[rigid-ion Morse (force field)] monoclinic Sc₂ZnSiO₆ in P2₁/c: atomic volume = 10 Å³ per atom
[rVV10] trigonal WMoSTe₃ in P3m1, ε_[11̄00] = +1%, uniaxial: lowest zone-centre optic mode frequency (negative when imaginary) = 21.82 1/cm
[LDA] SrPbHf2O6 in Pmm2, +1.5% biaxial strain in the (001) plane: theoretical minimum direct band gap = 3.059 eV
[LDA] monoclinic Ge₂SiN₄ in P2₁/m, +1.6% biaxial strain parallel to (001): a = 7.959 Å, cell length b = 3.053 Å, cell length c = 7.822 Å, ρ_calc = 4.640 g/cm^3, mean nearest-neighbour distance = 1.777 Å, minimum first-shell distance around Ge = 1.825 Å
[LDA] Cd2AsBr in P3m1: E_form = -0.4 eV per atom
[SCAN] hexagonal LaPd₅ in P6/mmm, +1.5% biaxial strain parallel to (0001) (remark: doubtful): strain energy = 4.930 meV per atom
[PBE] rhombohedral Fe₂CoNi₂ in R3̄m: density of electronic states g(E) within roughly 0.2 eV on either side of the Fermi level = 1.143 states/eV per atom, DOS spin polarization near EF = -57.51 %, maximum site-projected spin moment = 2.440 μB
[rev-vdW-DF2] hexagonal SbNbAs₂F₂ in P6̄m2: density of electronic states g(E) within roughly 0.2 eV on either side of the Fermi level = 0.341 states/eV per atom
[PET-OMat-S (machine-learned potential)] trigonal In₃Ga₃Al₂Sb₈ in P3m1: B0 = 41 GPa
[PBE0] monoclinic ordered Si₀.₃₇₅Ge₀.₆₂₅ in Cm, +1.5% biaxial strain parallel to (001): theoretical minimum direct band gap = 1.365 eV
[PBE+D3(BJ)] rhombohedral GaScCl₆ in R3: harmonic mean of the directional hole effective masses = 2.411 m0
[SCAN] monoclinic Ga₄Al₄N₇P in Cm: theoretical energy gap = 0.1 eV
[PBEsol] zinc-blende indium(III) nitride, +3% biaxial strain parallel to (111) (remark: without LO-TO splitting): highest-frequency Γ mode without LO–TO splitting = 434 1/cm [observed: InN (F-43m): highest zone-centre phonon 457 cm⁻¹ (film, Raman scattering)]
[PBEsol] trigonal Na₂PdC₂ in P3̄m1, +2% biaxial strain parallel to (0001): strain energy = 2.667 meV per atom, average in-plane stress (tensile positive) = 1.205 GPa
[PBEsol] rhombohedral BaHfPCl in R3m: atomic volume = 24 Å³ per atom
[r2SCAN] orthorhombic ordered GaP₀.₅As₀.₅ in Pmn2₁, -2% biaxial strain parallel to (001): lowest zone-centre optic mode frequency (negative when imaginary) = 76.03 1/cm, mean electronic dielectric constant ε∞ = 10.20, n_avg (long-wavelength limit, mean over directions) = 3.193
[PBE] GeS, sheet, +2.4% biaxial strain in its plane: ionization potential = 5.2 eV
[PBEsol] H₂ZnO₂, atomically thin sheet: ionization potential = 3.8 eV
[PBEsol] NiB in Cmcm: density of electronic states g(E) within roughly 0.2 eV on either side of the Fermi level = 0.282 states/eV per atom, average band velocity magnitude at EF = 4.844 10⁵ m/s
[MACE-MPA-0 (machine-learned potential)] hexagonal HgMg₂S₃ in P6₃mc: Hill shear modulus = 17.25 GPa, E_VRH = 46.75 GPa, C11 = 78.55 GPa, C12 = 46.08 GPa, C13 = 36.02 GPa, C33 = 90.84 GPa
[PET-MAD-S 1.6 (machine-learned potential)] Sr3Bi2O8 in R-3m: lowest zone-centre optic mode frequency (negative when imaginary) = -113.2 1/cm
[PBEsol] rhombohedral ordered RuGe₀.₂₅Si₀.₇₅ in R3 (remark: without LO-TO splitting): highest-frequency Γ mode without LO–TO splitting = 437 1/cm
[PBE] Ti in P6/mmm, -1.6% biaxial strain in the (11-20) plane: theoretical energy gap = 0.0 eV [observed: unstrained Ti (hexagonal): band gap 0 eV (a metal, no gap)]
[GW (G0W0@PBE)] B3As2Sb in P3m1: theoretical minimum direct band gap = 2.258 eV